PBEsol gives MoRuRhPt [Pmmm] a volume of 14.1 Å^3/atom.
LDA predicts that VWTiRu [F-43m] has a volume of 13.9 Å^3/atom.
SCAN+rVV10 predicts that FeN [I4/mmm] has a volume of 8.8 Å^3/atom. In the lab, FeN (F-43m) shows a volume of 9.99 Å³/atom (diffraction).
SOGGA predicts that AuSn2 [R-3m] has a volume of 24.4 Å^3/atom. When AuSn2 (Pbca) is measured, the volume is 23.72 Å³/atom (diffraction).
PBEsol predicts that CaPt3ZnAl [P2/m] has a volume of 17.3 Å^3/atom.
r²SCAN+D3(BJ) predicts that LaScO3 [P-6m2] has a volume of 18.5 Å^3/atom. In the lab, LaScO3 (Pnma) shows a volume of 13.31 Å³/atom (diffraction).
r2SCAN gives Ga4SnO8 [C2/m] a volume of 11.6 Å^3/atom.
PBEsol gives CdZnSnSe4 [I-4] (+2% biaxial strain parallel to (001)) a volume of 26.8 Å^3/atom.
PET-OMat-S (machine-learned potential) gives CuSiP2 [P-4m2] a volume of 17.9 Å^3/atom.
HSE06 gives CoSn2 [I4/mcm] (under uniaxial strain of +1.2% in the [100] direction) a volume of 17.8 Å^3/atom. In the lab, unstrained CoSn2 (I4/mcm) shows a volume of 18.42 Å³/atom (diffraction).
PBEsol gives Sc6AlN7 [Immm] (+0.8% biaxial strain parallel to (001)) a volume of 10.9 Å^3/atom.
LDA predicts that ordered GaAlTe2.5Se0.5 [P1] has a volume of 29.5 Å^3/atom.
PET-OMAD-S (machine-learned potential) gives cubic GaN (+1.2% biaxial strain parallel to (110)) a volume of 11.6 Å^3/atom. Experiment gives unstrained GaN (P63mc) a volume of 11.52 Å³/atom (diffraction).
LDA predicts that BaAu3Ga2 [P6/mmm] has a volume of 20.5 Å^3/atom.
HSE12s gives Zr2PdAu [Fm-3m] a volume of 19.3 Å^3/atom.
r²SCAN-L gives Fe4TiSi3 [P4/mmm] a volume of 10.8 Å^3/atom.